Computed values

## V6IrAl (Pm-3)
r²SCAN results
small-sphere absorption in water over the 400–700 nm range: 11 μm²/μm³
small-sphere absorption in water over the 700–1350 nm range: 2.9 μm²/μm³

## Ta₅Mo₄Rh (P4/mmm, #123)
r²SCAN results
ω_p: 4.88 eV
rms Fermi velocity ⟨v_F²⟩^(1/2): 5.32 ×10⁵ m/s
product of electrical resistivity ρ and carrier mean free path λ: 12.1 ×10⁻¹⁶ Ω m²
lowest free-carrier plasma energy: 3.99 eV
ω_p,max: 5.27 eV
best-axis ρλ: 10.3 ×10⁻¹⁶ Ω m²

## Hg3Te2IBr (C2/m)
r2SCAN+rVV10 results
energy above the convex hull: 3 meV per atom
cohesive energy (E_coh): 1.80 eV/atom
ρ: 7.61 g cm⁻³
spin-orbit-corrected formation energy per atom: -0.344 eV/atom
measured: Hg3Te2IBr (monoclinic): density = 7.585 g/cm³ (calculated from lattice parameters, X-ray density)

## TlCaAcCl₆ (P-31c, #163)
r2SCAN+rVV10 results
energy above the convex hull: 109 meV per atom
cohesive energy (E_coh): 4.23 eV/atom
ρ: 3.77 g cm⁻³
spin-orbit-corrected formation energy per atom: -2.401 eV/atom

## CH₃KN₂O (Pbca, #61)
r2SCAN+rVV10 results
compression modulus: 25 GPa

## Zn5Al (P4/mmm)
r²SCAN results
Im ε_inter at ħω = 3 eV: 12
Im ε_inter at ħω = 5 eV: 1.6

## FrAmBr₆ (R-3m, #166)
r2SCAN+rVV10 results
average net Bader charge per Fr atom: 0.87 e
average net Bader charge per Am atom: 1.90 e
average net Bader charge per Br atom: -0.46 e

## La3Fe3Ga (Cmcm)
r²SCAN results
Fe–Fe nearest-neighbor distance: 2.48 angstrom
shortest Fe–Ga distance: 2.57 angstrom
shortest La–Fe distance: 2.97 angstrom

## LaCu₂GeN (Cmcm, #63)
r²SCAN results
5d-projected electron count per La site in the occupied bands: 1.8
occupied La 5d band center relative to the Fermi level: -2.75 eV
4f-projected electron count per La site in the occupied bands: 0.2
occupied La 4f band center relative to the Fermi level: -1.71 eV
3d-projected electron count per Cu site in the occupied bands: 9.6
occupied Cu 3d band center relative to the Fermi level: -3.35 eV

## BaAg₂In₂ (I4/mmm, #139)
r²SCAN results
formation energy: -0.36 eV/atom

## CuZnCr4Se8 (F-43m)
r²SCAN results
saturation magnetisation μ_0M_s: 0.45 T
spin polarization at E_F: 69 %

## Ti₂Pt₉Sn (P4/mmm, #123)
r²SCAN results
modulus of rigidity (G): 88.6 GPa
E: 237 GPa
Poisson's ratio ν: 0.34
ρ: 17.6 g cm⁻³
bulk modulus B: 241 GPa
universal anisotropy index A^U: 0.24

## Sr₅PbSe₆ (C2/m, #12)
r2SCAN+rVV10 results
electron density-of-states effective mass: 0.97 m₀
effective conduction band density of states (300 K): 2.4e+19 cm⁻³
spacing of the two lowest CBs: 0.54 eV
valence-band hole effective mass: 3.6 m₀
DOS effective mass m*_DOS (holes): 6.9 m₀
effective density of states in the valence band at 300 K: 4.5e+20 cm⁻³

## CaLa₇Y₄ (P-1, #2)
r²SCAN results
La–La nearest-neighbor distance: 3.63 angstrom
shortest La–Y distance: 3.64 angstrom
Y–Y nearest-neighbor distance: 3.65 angstrom
shortest Ca–La distance: 3.77 angstrom

## ScZr₂Ir₃ (P4/mmm, #123)
r²SCAN results
λ at the reflectance dip: 510 nm
reflectivity at the dip: 36 %

## Ta4Fe4Si7 (I4/mmm)
r²SCAN results
elastic constant C11: 385 GPa
elastic constant C12: 118 GPa
elastic constant C13: 107 GPa
elastic constant C33: 442 GPa
elastic constant C44: 118 GPa
elastic constant C66: 132 GPa

## SrSO4 (P21/c)
r²SCAN results
modulus of rigidity (G): 33.6 GPa
E: 86.3 GPa
Poisson's ratio ν: 0.28
ρ: 3.82 g cm⁻³
bulk modulus B: 65.2 GPa
universal anisotropy index A^U: 0.59
measured: SrSO4 (Pnma): bulk modulus = 63 GPa (100 K); SrSO4 (celestite, Pnma): shear modulus = 21.5 GPa (single crystal, 298 K, isotropic average), Poisson's ratio = 0.38, density = 4 g/cm³ (specific gravity)

## C10H5BrO3 (P-1)
r2SCAN+SOC results
SOC-induced valence-band spin splitting: 0.00 meV
valence-band spin-splitting strength α_v: 0.00 eV Å
energy separation of the spin-split conduction bands: 0.00 meV
conduction-band spin-splitting coefficient α: 0.00 eV Å

## AuSbS2 (R-3m)
r2SCAN+rVV10 results
main component V_zz of the EFG tensor at Sb: 1.37 ×10²¹ V/m²
EFG asymmetry parameter η at the Sb site: 0.00
unsigned quadrupole coupling constant (QCC) of Sb: 18.0 MHz
highest nuclear quadrupole resonance frequency of antimony: 5.40 MHz
main component V_zz of the EFG tensor at S: 4.21 ×10²¹ V/m²
EFG asymmetry parameter η at the S site: 0.00

## Ca2NiSi (Amm2)
r²SCAN results
main component V_zz of the EFG tensor at Ni: -6.01 ×10²¹ V/m²
EFG asymmetry parameter η at the Ni site: 0.31
unsigned quadrupole coupling constant (QCC) of Ni: 23.5 MHz
highest nuclear quadrupole resonance frequency of nickel: 12.0 MHz
main component V_zz of the EFG tensor at Si: -4.64 ×10²¹ V/m²
EFG asymmetry parameter η at the Si site: 0.06

## CsCdBi (P4/nmm, #129)
r2SCAN+rVV10 results
CIELAB lightness: 74
a* coordinate in CIELAB color space: -9
color parameter b*: 4
C*_ab: 10

## Sr₂BiGaS₅ (Cmc2₁, #36)
r2SCAN+rVV10 results
elastic constant C44: 22.1 GPa
elastic constant C55: 41.9 GPa
elastic constant C66: 30.7 GPa

## CdSnBi2 (I-42d)
r2SCAN+rVV10 results
partial DOS of Cd 4d states at E_F per eV and Cd atom: 0.002
partial DOS of Sn 5s states at E_F per eV and Sn atom: 0.007
partial DOS of Sn 5p states at E_F per eV and Sn atom: 0.014
partial DOS of Bi 6s states at E_F per eV and Bi atom: 0.002
partial DOS of Bi 6p states at E_F per eV and Bi atom: 0.062

## Sc₂Pd₂Ga₃Ge (Cm, #8)
r²SCAN results
Im ε_inter at ħω = 0.5 eV: 45
Im ε_inter at ħω = 0.75 eV: 30
Im ε_inter at ħω = 1 eV: 32
Im ε_inter at ħω = 1.25 eV: 31
Im ε_inter at ħω = 1.5 eV: 28
Im ε_inter at ħω = 2 eV: 22